Calculated properties

* Ca3Mg6Sn2Si3 (P63/m, #176): r²SCAN ΔE_f -0.40 eV per atom
* TlCu3S2 (P21/c, #14): r²SCAN ΔE_f -0.29 eV per atom [measured: TlCu3S2 (C2/m): formation enthalpy -0.275 eV/atom (298 K, EMF)]
* CaCu3V4O12 (R-3, #148): r2SCAN+U ΔE_f -2.11 eV per atom
* CaDyTiNbO4N2 (Pm, #6): r²SCAN ΔE_f -2.79 eV per atom
* GeSe (Cmcm, #63): r2SCAN+rVV10 ΔE_f -0.21 eV per atom [measured: GeSe (Pnma): formation enthalpy -50.3 kJ/mol (298.15 K, fluorine combustion calorimetry)]
* WO3 (R3c, #161): r²SCAN ΔE_f -2.30 eV per atom [measured: WO3 (P21/c): formation enthalpy -201.45 kcal/mol (298 K, yellow form)]
* LiTiOF3 (Pc): r2SCANh ΔE_f -3.50 eV per atom
* CsI2Cl (P63/mmc, #194): HSE06+D3 ΔE_f -1.07 eV per atom
* AlCrO3 (R3c, #161): r2SCAN+U ΔE_f -2.87 eV per atom
* Li3GeAs3Te7 (R3, #146): r²SCAN ΔE_f -0.36 eV per atom
* ScPtSn (F-43m, #216): r²SCAN ΔE_f -1.11 eV per atom
* Cs3InSb2 (C2/m, #12): r²SCAN ΔE_f -0.58 eV per atom
* Ca2TaNbO4F2 (Pma2, #28): r²SCAN ΔE_f -3.31 eV per atom
* RbKTe2 (P-62m): r2SCAN+rVV10 ΔE_f -0.99 eV per atom
* Y3ScO6 (R-3, #148): r2SCAN0 ΔE_f -3.94 eV per atom
* TlAgTe2 (I-42d, #122): r2SCAN+rVV10 ΔE_f -0.12 eV per atom [measured: TlAgTe2 (I-4m2): formation enthalpy -62.1 kJ/mol (298 K, EMF)]
* Mg2Si (P42/mnm, #136): r²SCAN ΔE_f 0.02 eV per atom [measured: Mg2Si (Fm-3m): formation enthalpy -67 kJ/mol, or -0.23 eV/atom]
* CsSrInS3 (Cmcm): vdW-DF3-opt2 ΔE_f -1.40 eV per atom
* RaNiO3 (R-3m, #166): r²SCAN ΔE_f -1.79 eV per atom
* MgIn2GeP4 (I-4, #82): HSE06 ΔE_f -0.34 eV per atom
* K6Hf2TiTe6Cl3 (P-31m, #162): r2SCAN+rVV10 ΔE_f -1.47 eV per atom
* Ni2CrWO8 (Pmma, #51): r²SCAN ΔE_f -1.77 eV per atom
* Fe4W2O9 (Cc, #9): r2SCAN+U ΔE_f -1.75 eV per atom
* sinoite (Si2ON2): r²SCAN ΔE_f -1.83 eV per atom [measured: formation enthalpy -888 kJ/mol, or -1.84 eV/atom (powder, 298.15 K, Knudsen-cell mass spectrometry)]